Calculated properties

Zn₂Pt₂YSr (P3̄m1) was studied in DFT-LDA, where its volume equals 20 Å³/atom. CrInO₂ (R3̄m) (under biaxial strain of +1% in the (112̄0) plane) was studied in DFT (PBEsol), where its volume equals 13 Å³/atom. Within HSE06+BSE, HfSiO4 (P-421m) is found to have a binding energy of the lowest direct exciton of 0.706 eV and a refractive index at 589 nm with excitons of 2.009. Within r2SCAN meta-GGA, Sc5Co4Pt (P4/mmm) is found to have a formation energy of -0.5 eV/atom. Within DFT (PBEsol), Al₂Ga₃BAs₆ (P3m1) ((0001) biaxial strain, ε∥ = +1.6%, ε⊥ = 0) is found to have a lowest optical phonon at the zone centre (negative if imaginary) of 40.92 cm⁻¹. Ga₄CdP₄Se (R3m) was studied in DFT (PBEsol) (remark: doubtful), where its mean electronic relative permittivity equals 10.39, its mean lattice thermal conductivity at 300 K equals 12.29 W/(m K), its lattice thermal conductivity across the c axis at 300 K equals 16.09 W/(m K), its lattice thermal conductivity along the c axis at 300 K equals 4.707 W/(m K), its mean lattice thermal conductivity at 300 K with a single isotope of each element equals 12.82 W/(m K) and its long-wavelength refractive index (mean over directions) equals 3.224. Within PET-OMAD-S (machine-learned potential), SrLi₂GeSe₂S₂ (Fmm2) is found to have a lowest optical phonon at the zone centre (negative if imaginary) of 76.82 cm⁻¹. Zr₂SSeTe₂ (P3m1) (P = 0.5 GPa) was studied in HSE06+D3(BJ), where its lowest optical phonon at the zone centre (negative if imaginary) equals 34.76 cm⁻¹. CuSr₂O₄ (I4/mmm) was studied in HSE06 hybrid DFT, where its volume equals 13 Å³/atom. Within DFT (PBEsol), Pd₅SiP (P4/mmm) (remark: without LO-TO splitting) is found to have a highest zone-center phonon of 354 cm-1. ZnSr₂Mg (P4/mmm) was studied in MACE-MPA-0 (machine-learned potential), where its elastic constant C44 equals 22.23 GPa, its Poisson's ratio (Hill average) equals 0.221, its longitudinal speed of sound in a polycrystal equals 3.783 km/s, its transverse speed of sound in a polycrystal equals 2.264 km/s and its elastic Debye temperature equals 231.8 K. Within SevenNet-0+D3(BJ) (machine-learned potential), CdCu₂SiSe₂Te₂ (C2) is found to have a shear modulus (Hill average) of 11.16 GPa, a Young's modulus (Hill average) of 31.45 GPa, a Poisson's ratio (Hill average) of 0.408, a longitudinal speed of sound in a polycrystal of 3.534 km/s, a transverse speed of sound in a polycrystal of 1.391 km/s and an elastic Debye temperature of 161.6 K. InCu₂TlCl₆ (R3̄) was studied in vdW-DF-cx, where its lowest optical phonon at the zone centre (negative if imaginary) equals 19.57 cm⁻¹. Within r2SCAN meta-GGA, InGa5As6 (R3) is found to have a volume of 24 Å³/atom. NbAs (I4₁md) was studied in r2SCAN meta-GGA (remark: without LO-TO splitting), where its highest zone-center phonon equals 268 cm-1. As measured, it has a highest zone-centre phonon of 268 cm⁻¹ (at room temperature, by Raman spectroscopy, on a single crystal). Zn₃CaBa₂O₃S₃ (R3) (under biaxial strain of -3% in the (0001) plane) was studied in optB88-vdW, where its calculated smallest direct gap equals 2.651 eV. Y₂Cl₂I₃Br (P1) (cell parameters taken from Sc₂Cl₂I₃Br) was studied in r2SCAN+D3(BJ) (remark: without LO-TO splitting), where its highest zone-center phonon equals 269 cm-1. Ca2PCl (R-3m) was studied in PET-OMAD-S (machine-learned potential), where its elastic constant C44 equals 19.28 GPa, its Poisson's ratio (Hill average) equals 0.246, its longitudinal speed of sound in a polycrystal equals 5.205 km/s, its transverse speed of sound in a polycrystal equals 3.020 km/s and its elastic Debye temperature equals 343.5 K. MoO₃ (P6₃) was studied in HSE06 hybrid DFT, where its calculated smallest direct gap equals 3.910 eV. In the lab, MoO3 (orthorhombic alpha-MoO3, Pnma) shows a smallest direct gap of 3.2 eV (nanostructure, diffuse reflectance spectroscopy). Hf2TiN (P63/mmc) was studied in MACE-MPA-0 (machine-learned potential), where its shear modulus (Hill average) equals 81.10 GPa, its Young's modulus (Hill average) equals 209.8 GPa, its elastic constant C11 equals 295.9 GPa, its elastic constant C12 equals 110.0 GPa, its elastic constant C13 equals 97.98 GPa and its elastic constant C33 equals 319.3 GPa. NbFePb₂O₆ (Fm3̄m) was studied in r2SCAN meta-GGA (remark: not the ground state; doubtful: two programs disagree under PBEsol), where its magnetic moment equals 0.5 μB/atom. Al₈CoFeHf₂ (I4/mmm) was studied in r2SCAN meta-GGA, where its volume equals 15 Å³/atom. SnCdCs₂Cl₆ (Fm3̄m) was studied in BEEF-vdW, where its formation energy equals -1.6 eV/atom. Sb₂O₃ (P31c) was studied in PET-OMat-S+D3(BJ) (machine-learned potential), where its lowest optical phonon at the zone centre (negative if imaginary) equals -47.03 cm⁻¹.